| Formula | Symmetry | measured | Method | Result |
|---|---|---|---|---|
| ZrNiSiH | P-6m2 | - | DFT (PBEsol) | volume 11.6 Å³ per atom |
| RbIF2 | C2/m | - | DFT-LDA | energy of formation -2.00 eV per atom |
| RbKCeTeO6 | R3 | - | hybrid DFT (HSE06) | calculated band gap 3.85 eV |
| Hg2CdCl2F4 | P-3m1 | - | r2SCAN+D4 | volume 20.7 Å³ per atom |
| InSnSeCl | Pmn21 | - | optB86b-vdW | density 5.24 g/cm³ |
| KSrP | Pnma | - | r2SCAN+rVV10 | energy of formation -0.93 eV per atom |
| UV2O8 | C2/m | UV2O8 (Pnma): volume = 15.90 Å³/atom (diffraction) | r2SCAN+rVV10 | volume 12.8 Å³ per atom |
| sodium antimony disulfide | P4122 | - | a calculation of effective masses (r2SCAN on HSE06's structure, without spin-orbit coupling) | mean hole mass 0.79 mₑ; density-of-states mass of the electrons 0.30 mₑ; electron mass in the lightest direction 0.30 mₑ; electron mass in the heaviest direction 0.38 mₑ; electrons' distance to the next band at their edge 0.56 eV; density-of-states mass of the holes 1.17 mₑ |
| antimony selenobromide | F-43m | - | r2SCAN+rVV10 | mean electron mass 0.38 electron masses |
| Yb2TlPb2 | Cmmm | - | DFT (r2SCAN) | volume 28.1 Å³ per atom |
| indium(III) chloride | P63/mmc | - | HSE06+D3 | net moment 0.00 μB per atom |
| K2CuInP2 | Ibam | - | DFT (r2SCAN) | net moment 0.00 μB per atom |
| Ca2GaAlSi2 | P3m1 | - | DFT (PBEsol) | London penetration depth without defects 72 nm; coherence length without defects 47 nm; spread of the superconducting gap over the Fermi surface 86 %; product of λ and the phonons' mean square energy 226 meV² |
| magnesium orthogermanate | Imma | - | hybrid DFT (HSE06) | energy of formation -2.38 eV per atom |
| half-Heusler MgPdSb | - | - | DFT (PBE) | energy of formation -0.62 eV per atom |
| CaPbTi2O6 | Amm2 | - | DFT (r2SCAN) | volume 12.7 Å³ per atom |